Within r2SCAN meta-GGA, ordered Sc0.5In0.25Ga0.25N (space group Cmmm, no. 65) (+3.6% equibiaxial strain in (100)) is found to have a volume of 12 A^3/atom.
RhPt3 (space group Pm-3m, no. 221) (pressurized to 2 GPa) was studied in SCAN, where its volume equals 14 A^3/atom.
CF5NS2 (space group P-1, no. 2) was studied in rVV10, where its volume equals 15 A^3/atom. In the lab, it shows a volume of 15.72 Å³/atom (diffraction).
ordered In0.5Ga0.5P (space group P-4m2, no. 115) (m/n superlattice, m = 3, n = 3) was studied in GFN1-xTB (tight binding), where its volume equals 24 A^3/atom.
Within DFT (PBEsol), In3Ga2B2P7 (space group R3m) is found to have a volume of 20 A^3/atom.
Ge4SF6 (space group R3, no. 146) was studied in SevenNet-l3i5+D3(BJ) (machine-learned potential), where its volume equals 18 A^3/atom.
BaIn2TeSe3 (space group C2) (-3% biaxial strain in the (100) plane) was studied in DFT (PBEsol), where its volume equals 31 A^3/atom.
Within DFT (PBEsol), BaPdHgGa (space group R3m) is found to have a volume of 25 A^3/atom.